1. NiP3 (space group Im-3): optB88-vdW//rev-vdW-DF2 (remark: not checked against measurements) formation energy per atom (from solid Ni and black phosphorus) -0.3 eV/atom
2. Nb2N (space group P-31m, no. 162): PBEsol on rescaled r2SCAN geometries formation energy per atom -1.1 eV/atom; vs measured: formation enthalpy = -255.6 kJ/mol (298.15 K, combustion bomb calorimetry)